r2SCAN+rVV10 predicts that chalcopyrite ZnGeSb₂ (space group I-42d, No. 122) has a basal-plane hole effective mass of 0.25 m_e and a c-axis hole mass mh,c of 0.22 m_e.
DFT-r2SCAN gives Ni12In3Sb (space group P4/mmm) a N(EF) of 0.65 per eV per atom.
r2SCAN+rVV10 predicts that La₃PTe₂ (space group C2/m, No. 12) has a hyperbolic window width of 0.00 eV and an average interband ε₂ between 800 and 2500 nm of 10.
r2SCAN+rVV10 gives La₂CoGaBi (space group P4/mmm, No. 123) an unscreened intraband plasma energy of 3.71 eV, an unscreened plasma energy (minimum over polarisation directions) of 3.42 eV, a position of the lowest plasmon resonance of 13.12 eV, a total solar absorptance of an opaque surface of 49 %, a VLT (10 nm film) of 24 % and a hyperbolic window width of 0.00 eV.
r2SCAN+rVV10 gives RbErS₂ (space group R-3m, No. 166) an EFG tensor eigenvalue Vzz for Rb of -7.43 ×10²¹ V/m², an EFG asymmetry parameter η at the Rb site of 0.00, a modulus of the rubidium nuclear quadrupole coupling e²Qq/h of 24.0 MHz, a frequency of the uppermost Rb NQR line of 12.0 MHz, an EFG tensor eigenvalue Vzz for S of -0.173 ×10²¹ V/m² and an EFG asymmetry parameter η at the S site of 0.00.
DFT-r2SCAN gives Sc5Pt2 (space group Ibam) an average interband ε₂ between 800 and 2500 nm of 26.
DFT-r2SCAN predicts that NiRu₅Ga₆ (space group Immm, No. 71) has a minimum Ru–Ga interatomic distance of 2.51 Å and a minimum Ni–Ga interatomic distance of 2.60 Å.
r2SCAN+U+rVV10 gives Cs₂WBr₂F₄ (space group I4/mmm, No. 139) a largest spin magnetic moment in an atom-centered sphere of 0.89 Bohr magnetons.
DFT-r2SCAN predicts that Co₃VSe₂S₂ (space group Cmm2, No. 35) has an EFG tensor eigenvalue Vzz for V of -1.64 ×10²¹ V/m², an EFG asymmetry parameter η at the V site of 0.74, a modulus of the vanadium nuclear quadrupole coupling e²Qq/h of 2.06 MHz, a frequency of the uppermost V NQR line of 0.416 MHz, an EFG tensor eigenvalue Vzz for Se of -7.15 ×10²¹ V/m² and an EFG asymmetry parameter η at the Se site of 0.40.
r2SCAN+rVV10 gives Cs₂K₂HgAs₂ (space group R-3m, No. 166) an average Bader volume of Cs of 43.0 Å³, an average Bader volume of K of 26.7 Å³, an average Bader volume of Hg of 45.2 Å³ and an average Bader volume of As of 49.8 Å³.
In experiments on GdCu5 (P6/mmm), the volume is 15.02 Å³/atom (diffraction). DFT-r2SCAN gives AuBe5-type GdCu₅ a volume per atom of 14.3 Å^3/atom.
DFT-r2SCAN gives ErGa₂ (space group P6/mmm, No. 191) an imaginary part of the interband dielectric function at 0.5 eV of 10, an imaginary part of the interband dielectric function at 0.75 eV of 8.6, an imaginary part of the interband dielectric function at 1 eV of 6.9, an imaginary part of the interband dielectric function at 1.25 eV of 8.9, an imaginary part of the interband dielectric function at 1.5 eV of 14 and an imaginary part of the interband dielectric function at 2 eV of 17.